A (110)-oriented surface of zinc-blende boron phosphide (6.4-Å-thick slab) was studied in PBE, where its computed electronic band gap equals 0.64 eV. In experiments on bulk BP (adamantine, F-43m), the band gap is 2.0 eV (300 K). Within PBE0@PBE, ordered Ga₁.₅Al₀.₅O₃ (#146) is found to have a computed electronic band gap of 5.83 eV. Experiment gives Ga1.5Al0.5O3 (alloy, monoclinic beta, C2/m) a band gap of 5.15 eV (film, XPS energy loss onset). Within PBEsol, a (100)-oriented surface of Mg₆SiSnGe (#44) (6.9-Å-thick slab) is found to have a computed electronic band gap of 0.00 eV. Within HSE06@PBE, Mg₃ZnSeS₃ (#38) is found to have a computed electronic band gap of 1.87 eV. Within PBEsol, EuIn2Bi2 (P-3m1) is found to have a computed electronic band gap of 0.00 eV. Within PBEsol, K₂AgSbCl₆ (#225) is found to have a computed electronic band gap of 1.20 eV. Within WC, a (100)-oriented surface of BaFe₂PAs (#107) (7.7-Å-thick slab) (remark: doubtful) is found to have a computed electronic band gap of 0.00 eV. Within PBE+D2, a (10-10) film of Ru (about 9 Å thick, with Pd for the outermost Ru) is found to have a computed electronic band gap of 0.00 eV. Within PBE0@PBE, an ultrathin sheet of ordered W₀.₅Mo₀.₅Se₂ (#59) (1 layer thick) is found to have a computed electronic band gap of 2.74 eV. Experiment gives W0.5Mo0.5Se2 (monolayer, P63/mmc) an optical gap of 1.57 eV (monolayer, 300 K, photoluminescence). Within PBE, an ultrathin sheet of alpha-tin monoxide (N = 4 layers) is found to have a computed electronic band gap of 0.27 eV. When SnO (P4/nmm) is measured, the optical gap is 4.2 eV (nanostructure, 1 layer, electron energy-loss onset). matlockite-type BaFCl was studied in PBE0@PBE, where its computed electronic band gap equals 7.65 eV. The (11-20) surface of Pb2SSe (R-3m) (6.5 Å film) was studied in HSE03 (remark: doubtful: the step to a band edge, which was taken from another method's bands, may not hold here), where its computed electronic band gap equals 0.00 eV. When bulk PbS0.5Se0.5 (alloy, Fm-3m) is measured, the band gap is 0.33 eV (300 K). ferroelectric lithium niobate was studied in GW (G0W0 from PBE), where its computed electronic band gap equals 5.04 eV. Experimentally, it has an optical gap of 3.83 eV (optical absorption). A (001)-oriented surface of tetragonal γ-lithium aluminate (4.7-Å-thick slab) was studied in HSE06, where its computed electronic band gap equals 5.02 eV. Within WC, magnesium oxide (MgO) (#225) is found to have a computed electronic band gap of 4.36 eV. Experiment gives it a band gap of 7.8 eV (direct). Cd2SSe (R3m) was studied in HSE06@PBE, where its computed electronic band gap equals 1.54 eV. Within LDA, the (100) surface of GeTiO4 (Cmmm) (12.8 Å film) is found to have a computed electronic band gap of 1.42 eV. Within HSE06@PBE, a (110)-oriented surface of LiAsSe₂ (#12) (5.4-Å-thick slab) is found to have a computed electronic band gap of 0.65 eV. Experimentally, bulk LiAsSe2 (Cc) has a band gap of 1.11 eV (powder). CuAu-I-type GaSb₀.₅As₀.₅ was studied in r²SCAN, where its computed electronic band gap equals 0.24 eV. Measurements on GaSb0.5As0.5 (alloy, F-43m) find a band gap of 0.81 eV. An ultrathin sheet of α-germanium selenide (N = 4 layers) was studied in LDA, where its computed electronic band gap equals 0.79 eV. As measured, GeSe (Pnma) has a band gap of 1.26 eV (nanostructure, 4 layers, diffuse reflectance). Within HSE06@PBE, HfSnGe₄Si₂O₁₆ (#8) is found to have a computed electronic band gap of 4.03 eV. AlN (F-43m) was studied in B3LYP, where its computed electronic band gap equals 5.25 eV. As measured, it has a band gap of 5.34 eV (zincblende). A (010)-oriented surface of Zr₄CN (#65) (7.7-Å-thick slab) was studied in PBEsol, where its computed electronic band gap equals 0.00 eV. Within PBEsol, a (110)-oriented surface of HfCoIrSi₂ (#67) (7.1-Å-thick slab) is found to have a computed electronic band gap of 0.00 eV.